Simulation summary

When WPbO4 (I41/a) at ambient pressure is measured, the volume is 14.99 Å³/atom (290 K, diffraction). We ran PBE on scheelite-type WPbO4 (at 6 GPa) and found that its volume is 14.5 Å³/atom. When Ga6PAs5 (P3m1) (-2.4% biaxial strain in the (10-10) plane) is calculated with PET-OMAD-S+D3(BJ) (machine-learned potential), the volume is 20.9 Å³/atom. When Li2TaNbO6 (R-3) is calculated with PET-OMAD-S (machine-learned potential), the volume is 10.6 Å³/atom. We ran r2SCAN+rVV10 on HfTe2 (P-3m1) and found that its volume is 30.9 Å³/atom.